LaNiO3 (R-3c) by PBEsol -> density of electronic states g(E) within roughly 0.2 eV on either side of the Fermi level 0.374 states/eV per atom
α-germanium telluride, ε_biax = +0.75% in the (0001) plane by revPBE -> mean atomic volume 29.8 A^3/atom [experiment: unstrained GeTe (Fm-3m): volume 26.81 Å³/atom (diffraction)]
Ni6BSn2 (P-62m) by PBE -> total density of states (TDOS) at E_F 0.512 states/eV per atom
AsBiMnV (P3m1), in the MnVAsSb lattice by WC -> calculated VBM–CBM gap 0.00 eV
ordered InGa0.5Al0.5O3 (Cm) by PBE (remark: doubtful: it includes the strain energy of another functional's geometry) -> enthalpy of formation -1.84 eV atom⁻¹
O6Si2Sn (C222) by r2SCAN -> crystallographic density D_x 3.101 g/cm^3, average nearest-neighbor distance 1.645 Å, unit-cell edge length a 5.188 Å, lattice parameter b 9.539 Å, unit-cell parameter c 5.863 Å, avg. NN distance at the Sn site (4 neighbors) 1.921 Å
N4Nb2TaTi (R-3m) by PBEsol -> enthalpy of formation -1.37 eV atom⁻¹
BeCa2F6 (Immm) by PBE+D3(BJ) -> mean atomic volume 12.0 A^3/atom
Ir2Sr (Fd-3m), ε_biax = +2% in the (001) plane by PW91 -> density of electronic states g(E) within roughly 0.2 eV on either side of the Fermi level 1.142 states/eV per atom, energy relative to the unstrained structure 8.389 meV atom⁻¹, average in-plane normal stress (+ tensile, − compressive) 3.472 GPa
Al3Ni2 (R-3m), +1% biaxial strain in the (11-20) plane by EAM (force field) -> mean atomic volume 14.6 A^3/atom
YSc2AlN4 (C2/m), -1% biaxial strain in the (100) plane by PBE -> mean atomic volume 11.5 A^3/atom
C2Hf2SiZr (P3m1), ε_biax = -1.2% in the (0001) plane by PBEsol -> (0001) out-of-plane strain 0.880 %
AgCoO2 (silver cobalt oxide) (R-3m), sheared by +3% between the [0001] and [11-20] axes by HSE06 (remark: doubtful: the step to a band edge, which was taken from another method's bands, may not hold here) -> calculated VBM–CBM gap 2.72 eV
ordered MnGeSe1.5Te0.5 (Pm) by SCAN -> total magnetic moment per atom 1.24 μB/atom
ordered NaTa0.5Nb0.5O3 (P4/mmm), 12 GPa by HSE06@PBE -> calculated VBM–CBM gap 3.69 eV
SnSiO4 (P2) by PBE (remark: doubtful: it includes the strain energy of another functional's geometry) -> enthalpy of formation -1.87 eV atom⁻¹
ordered Mg0.5Zn0.5O (P3m1), P3m1 atomic arrangement with 12% mixed pairs by SevenNet-0 (machine-learned potential) -> energy per atom referenced to the P3m1-ordered phase with 38% unlike pairs 5.865 meV atom⁻¹
SrPbGe2O6 (P4/mmm) by r2SCAN -> mean atomic volume 11.2 A^3/atom
Li8O6Ti (R-3) by PBEsol -> enthalpy of formation -2.23 eV atom⁻¹
ordered Zr0.2Ti0.8N (R-3m) by r2SCAN -> crystallographic density D_x 5.862 g/cm^3, average nearest-neighbor distance 2.139 Å, unit-cell edge length a 3.043 Å, avg. NN distance at the Zr site (6 neighbors) 2.252 Å
tetragonal lithium metaborate, -1% [001] uniaxial strain by PBEsol (remark: without LO-TO splitting) -> highest optical phonon frequency at Γ 959 1/cm
Re (rhenium) (P63/mmc), +3% [0001] uniaxial strain, lateral dimensions fixed by PET-MAD-S 1.6 (machine-learned potential) -> min. optical phonon freq. at Γ (imag. as negative) 76.50 1/cm
W4Nb (I4/mmm) by PET-OMat-S (machine-learned potential) -> polycrystalline shear modulus in the Voigt-Reuss-Hill approximation 112.7 GPa, Hill-averaged Young's modulus 296.4 GPa, C11 447.1 GPa, C12 182.3 GPa, C13 176.5 GPa, C33 438.8 GPa
MgTiO3 (magnesium titanate) (C2/m), ε_biax = +3% in the (001) plane by PBEsol -> electron band mass 4.41 m_0